Calculated properties

Within PBEsol, AlBiO4 (space group P3221) is found to have a volume of 15.3 Å³ per atom. BiGaO3 (space group Imma) was studied in SevenNet-l3i5 (machine-learned potential) (remark: without LO-TO splitting), where its highest zone-center phonon frequency equals 631 cm⁻¹. Within rSCAN, 4H-Ge (space group P63/mmc) is found to have a volume of 23.0 Å³ per atom. As measured, Ge (Fd-3m) has a volume of 22.64 Å³/atom (298 K, diffraction). Within PET-MAD-S 1.6 (machine-learned potential), HfSi4C4Sn (space group R3m) (remark: doubtful: it includes the strain energy of another functional's geometry) is found to have a formation energy of -0.06 eV per atom. CdHg2STe2 (space group Imm2) was studied in PBEsol, where its bulk modulus equals 47 GPa. Within PBEsol, Ba2VSbO6 (space group P4/mmm) is found to have a volume of 13.4 Å³ per atom. Within r²SCAN, SnSTe (space group R3m) is found to have a volume of 28.0 Å³ per atom. Within HSEsol, a sheet of CrSe2 (remark: doubtful: this k-mesh is coarse for a metal) is found to have a work function of 6.52 eV.